Computed values

Crystal	Symmetry	System	observed	Method	Remark	Result
PbSn5Te6	C2/m	-	-	TPSS	-	calculated E_gap 0.15 eV
Sr2PdH4	I4/mmm	-	-	RPA@r2SCAN	-	formation energy per atom -0.60 eV atom⁻¹
Ta3Ti2N5	P-6m2	-	-	HSE06 hybrid DFT	-	calculated E_gap 0.00 eV
Li3CeBi2	P-3m1	-	volume = 23.63 Å³/atom (200 K, diffraction)	HSE06 hybrid DFT	-	cell volume per atom 23.9 Å^3/atom
MoCo2	Cmcm	at 10 GPa	-	r2SCAN meta-GGA	-	calculated E_gap 0.00 eV
HfPdCoSi2	I-4m2	-	-	PET-OMat-S (machine-learned potential)	without LO-TO splitting	top zone-centre optical mode 520 cm-1
Al6As5Sb	P3m1	-3% biaxial strain in the (0001) plane	-	PET-OMat-S+D3(BJ) (machine-learned potential)	-	cell volume per atom 22.7 Å^3/atom
pyrite-type zinc diselenide	-	-	-	PET-OMat-S (machine-learned potential)	-	mean κ_lat (T = 300 K) 1.215 W m-1 K-1; isotopically pure lattice thermal conductivity κ_pure at 300 K, averaged over x, y and z 1.216 W m-1 K-1